First-principles data

1. GdCl3 [P63/m, hexagonal], +2% uniaxial deformation along [0001]: PBEsol (remark: doubtful) hole mass (harmonic mean over directions) 1.836 m_e
2. Hf3ZrO8 [P1]: PBEsol mean electron mass 1.33 m_e
3. CdV2O6 [Fm-3m, cubic], P = 20 GPa: HSEsol computed smallest direct gap 0.986 eV
4. YGa3 [Pm-3m]: rSCAN density of states within about 0.2 eV of the Fermi level 0.416 states/eV per atom
5. SnPbSi4Ge6 [Pm, monoclinic], -4.5% (010) biaxial strain: optB88-vdW density of states within about 0.4 eV of the Fermi level 0.078 states/eV per atom, energy relative to the unstrained cell 43.28 meV/atom, mean in-plane stress, positive in tension -6.135 GPa
6. SbBN2 [P-6m2, hexagonal], fixed AlBN2 cell: rev-vdW-DF2 mean distance to the nearest neighbour 1.659 Å, mean distance from the Sb site to its 3 nearest neighbours 1.659 Å
7. SnPbSTe [Pmn21]: SCAN (remark: doubtful: it includes the strain energy of another functional's geometry) energy of formation -0.35 eV/atom
8. calcite CaCO3 [R-3c, rhombohedral], +2.25% shear, axes [1-100] and [0001]: r2SCAN energy relative to the unstrained cell 0.708 meV/atom, shear stress 0.805 GPa
9. Pt3Pd2Ni2 [R3m]: EAM (force field) volume 14.0 Å³/atom
10. L10 MnGa [P4/mmm, tetragonal]: PBE lattice constant a 2.709 Å, lattice constant c 3.670 Å, density 7.688 g/cm³, mean distance to the nearest neighbour 2.652 Å
11. theta-CuGa2 [P4/mmm, tetragonal]: PET-OMat-S (machine-learned potential) volume 15.8 Å³/atom; vs experiment: volume 15.59 Å³/atom (diffraction)
12. Fe2Mn3Ni3 [Pmmm, orthorhombic]: PET-OMat-S (machine-learned potential) lowest optical phonon at the zone centre (negative if imaginary) 145.2 cm⁻¹
13. alpha-MoB2 [P6/mmm, hexagonal]: PBEsol elastic constant C13 244.0 GPa, elastic constant C33 414.3 GPa, elastic constant C44 164.5 GPa, Poisson's ratio (Hill average) 0.273, longitudinal speed of sound in a polycrystal 8.524 km/s, transverse speed of sound in a polycrystal 4.766 km/s
14. LiIn5Te8 [C2]: PET-OMat-S+D3(BJ) (machine-learned potential) volume 34.1 Å³/atom
15. Ti3VSi4 [Pm], at 5 GPa: PBEsol density of states within about 0.2 eV of the Fermi level 0.518 states/eV per atom
16. h-WO3 [P6/mmm, hexagonal]: PBE lattice constant a 7.444 Å, lattice constant c 3.827 Å, density 6.288 g/cm³, mean distance to the nearest neighbour 1.915 Å; vs experiment: a = 7.298, c = 3.899 Å (diffraction); WO3 (P21/c): density 7.16 g/cm³
17. Ga5AlAs6 [R3, rhombohedral], +3.6% (0001) biaxial strain: PBE lattice constant a 7.290 Å, lattice constant c 19.82 Å, density 4.506 g/cm³, mean distance to the nearest neighbour 2.513 Å, shortest distance from Al to its first shell of neighbours 2.503 Å, longest distance from Al to its first shell of neighbours 2.543 Å
18. wurtzite AlN [P63mc], -0.75% uniaxial strain along [11-20]: rev-vdW-DF2 volume 10.5 Å³/atom; vs experiment: unstrained AlN (P63mc): volume 10.43 Å³/atom (diffraction)
19. PtAuAg2Zn4 [Pmmm, orthorhombic]: PBEsol density of states within about 0.2 eV of the Fermi level 0.290 states/eV per atom
20. YGa2N3 [P-3m1, trigonal]: PBE elastic Debye temperature 494.3 K
21. h-ScN: PBEsol0 computed smallest direct gap 2.993 eV; vs experiment: ScN (rock-salt, Fm-3m): smallest direct gap 2.1 eV
22. ordered W0.5Mo0.5SSe [Pm, monoclinic]: vdW-DF-cx computed band gap 0.75 eV; vs experiment: W0.5Mo0.5SSe (alloy, P63/mmc): optical gap 1.74 eV (nanostructure, UV-Vis absorbance)
23. TaMnRuAl [F-43m], -1% biaxial strain in the (001) plane: PBE volume 14.1 Å³/atom
24. ordered KCuSe0.5Te0.5 [P4mm, tetragonal]: r2SCAN density 4.559 g/cm³, mean distance to the nearest neighbour 2.862 Å, lattice constant a 4.447 Å, lattice constant c 7.588 Å, mean distance from the K site to its 9 nearest neighbours 3.388 Å